Calculated properties

Calculations on CoCuAl2 (space group P4/mmm) with DFT-PBEsol (remark: without LO-TO splitting) yield a top zone-centre optical mode of 363 cm^-1. Calculations on Li2SbNbO6 (space group R-3) with DFT-PBEsol (remark: without LO-TO splitting) yield a top zone-centre optical mode of 823 cm^-1. Calculations on CsAu (space group Pm-3m) (on the lattice of RbAu) with DFT-PBEsol (remark: without LO-TO splitting) yield a top zone-centre optical mode of 73 cm^-1. Calculations on PbCd2SSe2 (space group P-3m1) (+1.2% isotropic strain within the (0001) plane) with DFT-PBE (remark: without LO-TO splitting) yield a top zone-centre optical mode of 195 cm^-1. Calculations on SiC (space group P-6m2) (-1% uniaxial strain along [1-100]) with rev-vdW-DF2 (remark: without LO-TO splitting) yield a top zone-centre optical mode of 1012 cm^-1. In experiments on unstrained SiC (3C (zinc blende), F-43m), the highest zone-centre phonon is 797.5 cm⁻¹ (292 K, FTIR reflectance). Calculations on platinum disulfide (space group P-3m1) (uniaxial strain ∥ [11-20]: -0.5%) with GFN1-xTB (tight binding) (remark: without LO-TO splitting) yield a top zone-centre optical mode of 334 cm^-1. In experiments on PtS2 (P-3m1), the highest zone-centre phonon is 343 cm⁻¹ (film, Raman). With DFT-r2SCAN, we obtain for epsilon-TiH2 (space group I4/mmm) (-1.6% biaxial strain in the (001) plane) (remark: without LO-TO splitting) a top zone-centre optical mode of 1384 cm^-1. With PET-OMAD-S (machine-learned potential), we obtain for Y2InN3 (space group I4/mmm) (remark: without LO-TO splitting) a top zone-centre optical mode of 556 cm^-1. Calculations on wurtzite gallium nitride (space group P63mc) (+0.8% isotropic strain within the (10-10) plane) with DFT-PBE (remark: without LO-TO splitting) yield a top zone-centre optical mode of 642 cm^-1. As measured, unstrained GaN (P63mc) has a highest zone-centre phonon of 692 cm⁻¹ (300 K, inelastic x-ray scattering). Calculations on Ag2InAlO4 (space group P-6m2) with MACE-MPA-0+D3(BJ) (machine-learned potential) (remark: without LO-TO splitting) yield a top zone-centre optical mode of 648 cm^-1. Calculations on BiSbS3 (space group R3m) with rev-vdW-DF2 (remark: without LO-TO splitting) yield a top zone-centre optical mode of 268 cm^-1. Calculations on ordered Si0.5Sn0.5 (space group R-3m) with PET-OMat-S (machine-learned potential) (remark: without LO-TO splitting) yield a top zone-centre optical mode of 435 cm^-1. With DFT-PBEsol, we obtain for LaZn2 (space group P6/mmm) (remark: without LO-TO splitting) a top zone-centre optical mode of 168 cm^-1. With PET-OMAD-S (machine-learned potential), we obtain for La2NiZnS6 (space group R-3) (remark: without LO-TO splitting) a top zone-centre optical mode of 321 cm^-1. Calculations on ordered CdTe0.75Se0.25 (space group P-43m) ((111) in-plane biaxial strain of +3%, no out-of-plane cell relaxation) with Stillinger-Weber (force field) (remark: without LO-TO splitting) yield a top zone-centre optical mode of 217 cm^-1. With MACE-MPA-0 (machine-learned potential), we obtain for Sr2GaNbO6 (space group P4/mmm) (remark: without LO-TO splitting) a top zone-centre optical mode of 699 cm^-1. Calculations on Li2CdGe (space group Fm-3m) with DFT-PBE (remark: without LO-TO splitting) yield a top zone-centre optical mode of 365 cm^-1. With SevenNet-0 (machine-learned potential), we obtain for Lu2NbVO8 (space group I-4) (remark: without LO-TO splitting) a top zone-centre optical mode of 779 cm^-1. With DFT-PBEsol, we obtain for ordered Ge1.5Si1.5N4 (space group R3) (remark: without LO-TO splitting) a top zone-centre optical mode of 902 cm^-1. With SevenNet-0 (machine-learned potential), we obtain for SnPb2SeTe2 (space group Imm2) (remark: without LO-TO splitting) a top zone-centre optical mode of 116 cm^-1. With DFT (LDA), we obtain for a two-dimensional structure of molybdenum diselenide (uniaxial ΔL/L0 = +1.2% along the in-plane direction orthogonal to a shortest lattice vector) (remark: without LO-TO splitting) a top zone-centre optical mode of 358 cm^-1. With DFT-PBEsol, we obtain for ordered In0.5Al0.5N (space group Pmc21) (remark: without LO-TO splitting) a top zone-centre optical mode of 705 cm^-1. Calculations on Sc4GaN5 (space group R-3m) with MACE-MPA-0 (machine-learned potential) (remark: without LO-TO splitting) yield a top zone-centre optical mode of 631 cm^-1. Calculations on Y2Al3N5 (space group I4/mmm) with MACE-MPA-0 (machine-learned potential) (remark: without LO-TO splitting) yield a top zone-centre optical mode of 825 cm^-1. Calculations on ordered GaP0.5As0.5 (space group R3m) (in the In2PAs lattice) with PET-OMat-S+D3(BJ) (machine-learned potential) (remark: without LO-TO splitting) yield a top zone-centre optical mode of 266 cm^-1. Calculations on Rb2CuAsCl6 (space group P-3m1) with PET-OMat-S (machine-learned potential) (remark: without LO-TO splitting) yield a top zone-centre optical mode of 248 cm^-1. With MACE-MPA-0 (machine-learned potential), we obtain for cadmium zirconate (space group Pm-3m) (in the CaZrO3 lattice) (remark: without LO-TO splitting) a top zone-centre optical mode of 588 cm^-1. With DFT-PBEsol, we obtain for a two-dimensional structure of arsenic trisulfide (uniaxial ΔL/L0 = +1% along the in-plane direction orthogonal to a shortest lattice vector) (remark: without LO-TO splitting) a top zone-centre optical mode of 399 cm^-1. With DFT-PBEsol, we obtain for PbGeC2 (space group P-4m2) (-1% uniaxial strain along [110]) (remark: without LO-TO splitting) a top zone-centre optical mode of 637 cm^-1. Calculations on ordered Al0.2Ga0.8As (space group R3m) with GFN1-xTB (tight binding) (remark: without LO-TO splitting) yield a top zone-centre optical mode of 332 cm^-1. With DFT-PBE, we obtain for platinum diantimonide (space group Pa-3) (in the AuSb2 lattice) (remark: without LO-TO splitting) a top zone-centre optical mode of 159 cm^-1. Measurements on unstrained PtSb2 (Pa-3) find a highest zone-centre phonon of 202 cm⁻¹ (single crystal, 295 K, far-infrared reflectivity). Calculations on YScN2 (space group C2/m) (uniaxial strain ∥ [100]: -0.8%) with SevenNet-0 (machine-learned potential) (remark: without LO-TO splitting) yield a top zone-centre optical mode of 612 cm^-1.